Computed values

Within LAK, tetragonal ditungsten boride (W2B) (I4/mcm) ((001) biaxial strain, ε∥ = -2%) is found to have an electronic density of states near the Fermi level (within about 0.4 eV) of 0.472 states/eV per atom. TiNbO4 (Cmmm) was studied in MACE-MPA-0 (machine-learned potential), where its mean atomic volume equals 12 Å^3/atom. Within hybrid DFT (HSE06), an atomically thin sheet of molybdenum diselenide (MoSe2) is found to have a computed bandgap of 1.9 eV. ZrO2 (Pnma) was studied in MACE-MPA-0 (machine-learned potential), where its mean atomic volume equals 22 Å^3/atom. In experiments on ZrO2 (P21/c), the volume is 11.74 Å³/atom (diffraction). Within DFT (r2SCAN), monoclinic AgIn (100) (C2/m) (12.2 Å slab) (remark: doubtful) is found to have an electronic density of states near the Fermi level (within about 0.2 eV) of 0.300 states/eV per atom. Within PET-MAD-S 1.6+D3(BJ) (machine-learned potential), tetragonal BST50 (BaSrTi2O6) (I4mm) (remark: doubtful: the cell and its end members may not have kept one structure) is found to have an E_mix (ref. BaTiO3 and SrTiO3, both P4mm) of 9.052 meV per atom. tetragonal molybdenum(VI) oxide (MoO3) (P4/nmm) was studied in PET-OMat-S (machine-learned potential), where its mean atomic volume equals 15 Å^3/atom. Experimentally, MoO3 (Pnma) has a volume of 12.68 Å³/atom (diffraction). The (110) surface of antifluorite Na2Se (Fm-3m) (4.8 Å film) was studied in DFT (PBE), where its mean NN distance equals 2.861 Å, its film thickness measured between the outermost atomic centers equals 2.267 Å and its closest atom–atom distance equals 2.861 Å. Within MACE-MPA-0 (machine-learned potential), a Ba substitutional on Sr (BaSr) (10-fold site) in tetragonal Sr4As2O (I4/mmm) (1 out of 20) is found to have a substitutional energy of 0.0 eV. Within DFT (r2SCAN), hexagonal NaBeAs (11-20) (P6_3/mmc) (3.8 Å slab) is found to have an ionization potential of 4.3 eV. orthorhombic Sr3SnTi2O9 (Cmmm) was studied in DFT (PBE), where its mean atomic volume equals 13 Å^3/atom. trigonal FePtNi (11-20) (P3m1) (4.0 Å slab) was studied in DFT (PBEsol), where its computed bandgap equals 0.0 eV. Within DFT (PBE), spinel iron chromite (remark: doubtful) is found to have an electronic density of states near the Fermi level (within about 0.4 eV) of 0.422 states/eV per atom and a spin polarization P close to the Fermi level of 94.51 %. SnSi3C4 (P-43m) was studied in PET-OMat-S+D3(BJ) (machine-learned potential), where its formation enthalpy equals 0.0 eV/atom. rhombohedral CdSiCTe (R3m) was studied in DFT-LDA, where its electronic density of states near the Fermi level (within about 0.4 eV) equals 0.190 states/eV per atom. rutile vanadium dioxide (001) (P4_2/mnm) (5.6 Å slab) was studied in DFT (PBEsol), where its mean NN distance equals 1.775 Å, its film thickness measured between the outermost atomic centers equals 4.410 Å and its closest atom–atom distance equals 1.742 Å. rutile titanium dioxide was studied in DFT (PBEsol), where its mean atomic volume equals 10 Å^3/atom. In the lab, it shows a volume of 10.38 Å³/atom (diffraction). trigonal InAl2As3 (11-20) (P3m1) (8.2 Å slab) was studied in HSE06@PBE, where its ionization potential equals 5.6 eV. Within r²SCAN+D3(BJ), an atomically thin sheet of monoclinic WMoTe4 (Cm) (1-layer slab) is found to have a computed bandgap of 1.2 eV. hexagonal hafnium nitride (HfN) (P6_3/mmc) was studied in DFT (PBE), where its electronic density of states near the Fermi level (within about 0.2 eV) equals 0.265 states/eV per atom. Within PBE0@PBE, tetragonal antimony oxybromide (SbOBr) (P4/nmm) is found to have a computed bandgap of 3.0 eV. monoclinic Ag2As2S3Se3 (Cm) was studied in DFT (PBEsol), where its avg. distance from Se to its 2 NNs equals 2.496 Å. Within DFT (PBEsol), an As substitutional on Si (AsSi) in monoclinic Y2AlSi2 (C2/m) (1 out of 14) is found to have an electronic density of states near the Fermi level (within about 0.4 eV) of 0.402 states/eV per atom. Within TPSS, the neutral O vacancy (VO) in monoclinic sodium hydroxide (P2_1/m) (relative to the pure elements, supercell of 24 atoms) (remark: doubtful: it includes the strain energy of another functional's geometry) is found to have a defect formation energy of 3.3 eV.